Calculated properties

LiBaCoGe in P21/m, (100) surface, non-spin-polarized by DFT-PBE → work function Φ 2.5 eV
SnS2Cl2 in P21/c by HSE06+D3 → magnetic moment 0.0 μB/atom
CuZnS2 in P-4m2, (100) surface by DFT-r2SCAN → surface energy γ 0.6 J/m2
Ba3AlSnF5 in R-3m by DFT-r2SCAN → cell volume per atom 22 Å³ per atom
Ti2BBr2 in R-3m by rev-vdW-DF2 → cell volume per atom 18 Å³ per atom
K3CoO4 in I-42m by r2SCAN+U → maximum magnetic moment on an individual atom 2.35 μ_B, J_s 0.00 T, energy gain of the FM state over the most stable alternative spin configuration -2 meV per magnetic atom
BaYPd2 in Pmmn by DFT-r2SCAN → cell volume per atom 27 Å³ per atom
LaIrSi3 in I4mm, (110) surface by DFT-r2SCAN → surface energy γ 1.4 J/m2
YAlSi in Cmcm by DFT-r2SCAN → average surface energy γ_avg of the Wulff particle 1.22 J/m2, surface area fraction of the dominant form on the equilibrium crystal shape 45 %, Wulff shape flatness 1.03, elongation of the crystal's equilibrium form 1.05, particle sphericity from the Wulff construction 0.93, E_form (5 nm NP) -0.475 eV per atom
BaMgPt in Pnma by DFT-r2SCAN → calculated density 7.37 g/cm3, energy above the convex hull of competing phases 29 meV/atom, cohesive energy (E_coh) 3.87 eV per atom, density of states at the Fermi level 0.33 per eV per atom
potassium chlorosulfonate in P21/m, (001) surface by HSE06, with the vacuum from r2SCAN+rVV10 → ionisation energy calculated with HSE06 8.29 eV, electron affinity χ calculated with HSE06 2.08 eV
BaLaGe in Pnma, (101) surface by RPBE → RPBE ΔE_ads(*N) -1.06 eV
AuZr6N4 in I4/mmm, (001) surface by DFT-r2SCAN → work function Φ 1.9 eV
PbTaF9 in C2/c by optB86b-vdW → magnetic moment 0.0 μB/atom
lithium-doped CuI with a dopant concentration of 10^15.5 cm⁻³, grown at 350 °C with anion share 0.9 and a hydrogen partial pressure of 10^0 bar by VASP (PBEsol with hybrid band edges) (remark: hydrogen from H2 or its compound with the anion, whichever gives it the lower chemical potential) → base-10 logarithm of the hole concentration per cm³ 19.34, log10 of the number of compensating elementary charges per cm³ 17.98, log₁₀ solid solubility (cm⁻³) 21.44, supersaturation (μ − μ_sat) -0.734 eV
BaBi2O6 in P-31m by r2SCAN+rVV10 → calculated density 6.98 g/cm3, energy above the convex hull of competing phases 8 meV/atom, cohesive energy (E_coh) 4.26 eV per atom
caesium hexafluorohafnate in P-3m1 by DFT-r2SCAN → cell volume per atom 20 Å³ per atom [experiment: volume = 19.65 Å³/atom (diffraction)]
Li8HfO6 in R-3 by DFT-r2SCAN → cell volume per atom 9 Å³ per atom
antimony(III) selenide in P21/c by r2SCAN+rVV10 → calculated density 5.57 g/cm3, energy above the convex hull of competing phases 25 meV/atom, cohesive energy (E_coh) 3.00 eV per atom [experiment: Sb2Se3 (Pnma): cohesive energy = 2.82 eV per atom (heats of formation); Sb2Se3 (orthorhombic, Pnma): density = 5.81 g/cm³ (298 K)]
L12 CrCo3 in Pm-3m, (110) surface by DFT-PBE → surface energy γ 2.8 J/m2
NdNi2Ge2 in I4/mmm, (103) surface by learned potential, on a structure that it relaxed and DFT didn't → MLIP adsorption energy E_ads of H at the MLIP-relaxed geometry -0.12 eV, MLIP adsorption energy E_ads of N at the MLIP-relaxed geometry -0.22 eV, hydrogen adsorption energy minus nitrogen adsorption energy with structures relaxed and evaluated by a machine-learning potential 0.10 eV
ScMg3 in I-43m by DFT-PBE → E_f 0.0 eV per atom
Gd2TeS2 in Immm by r2SCAN+rVV10 → E_f -2.1 eV per atom
TmCuPb in P63mc by DFT-r2SCAN → cell volume per atom 22 Å³ per atom
V2O3(SeO4)2 in C2/c by an optimally tuned hybrid (PBE-based, with a spin-orbit correction) → computed energy difference ΔE_g between the smallest direct and fundamental band gaps using the optimally tuned (OT) hybrid 0.00 eV
Ra2ZnAs2 in Ibam by r2SCAN+rVV10 → magnetic moment 0.0 μB/atom
AcAlSi in P-6m2 by DFT-PBEsol → cell volume per atom 24 Å³ per atom
Cs2RbYF6 in Fm-3m by DFT-r2SCAN → cell volume per atom 22 Å³ per atom [experiment: volume = 22.29 Å³/atom (diffraction)]
Pd3Rh overlayer on Ir-covered Pt(111) (strain +2%) by RPBE → lowest exchange energy E_ex with the second layer 0.20 eV, offset of OH above the linear scaling relation -0.25 eV
InAs (ε = +1.2%) by VASP (HSE06, coarse mesh) → B_rad 0.410 10⁻¹⁰ cm³/s, log10(direct Auger coefficient C_p) -27.49 cm⁶/s, valley offset ΔE from Γ to the lower of X and L 1.19 eV
BaPd2P2 in P4/mmm, (102) surface by DFT-r2SCAN → surface energy γ 0.8 J/m2
TmRuSi in P4/nmm, (001) surface by DFT-PBE → E_ads(H) from DFT-PBE -0.23 eV